Simulation summary

[r2SCAN+rVV10] alpha-Ag3VO4: formation energy from the elements = -1.27 eV atom⁻¹
[rev-vdW-DF2] In2TeS [P3m1]: formation energy from the elements = -0.30 eV atom⁻¹
[r2SCAN+rVV10] Ba2SrWO6 [C2/m]: formation energy from the elements = -3.06 eV atom⁻¹
[DFT-r2SCAN] YCuGa2 [Cmmm]: formation energy from the elements = -0.59 eV atom⁻¹
[r2SCAN+rVV10] CsInI2 [P21/c]: formation energy from the elements = -1.12 eV atom⁻¹
[HSEsol] Cs12Pb11GeBr24Cl12 [Cm]: formation energy from the elements = -1.45 eV atom⁻¹
[DFT-r2SCAN] BiScO3 [C2/c]: formation energy from the elements = -2.55 eV atom⁻¹
[r2SCAN+rVV10] ScAu [Pm-3m]: formation energy from the elements = -0.85 eV atom⁻¹; vs expt.: formation enthalpy -0.789 eV/atom
[DFT-PBEsol] GaSbO4 [Cmmm]: formation energy from the elements = -1.66 eV atom⁻¹
[DFT-r2SCAN] Hf4CoGe [P4/mcc]: formation energy from the elements = -0.43 eV atom⁻¹
[DFT-r2SCAN] Y2O2(CO3) [Cmcm]: formation energy from the elements = -3.06 eV atom⁻¹
[r2SCAN+rVV10] Gd3MgO [Pm-3m]: formation energy from the elements = -1.27 eV atom⁻¹